Simulation summary

foordite (tin niobate) (-3.6% strain along [100], no Poisson relaxation) was studied in DD-RSH-CAM, where its calculated direct gap E_g,dir equals 2.776 eV. Within r2SCAN, BaFBr (P-6m2) is found to have a calculated direct gap E_g,dir of 5.038 eV. When BaFBr (P4/nmm) is measured, the band gap is 8.3 eV (excitation spectrum threshold).